Simulation summary

Formula	Symmetry	Theory	Result	expt.
La3CuGeSe7	P63	revTPSS	E_form -1.5 eV/atom	-
ε-FeSi	-	optB86b-vdW	computed bandgap 0.2 eV	band gap = 0.07 eV (cubic B20, single crystal, infrared reflectivity)
pyrochlore KO6Os2	-	r²SCAN	lattice parameter a 10.095 angstrom	a = 10.099 Å (β-pyrochlore)
AgTe	Pnma	r2SCANh	computed smallest direct band-gap energy E_g,dir 0.95 eV	band gap = 0.73 eV (orthorhombic)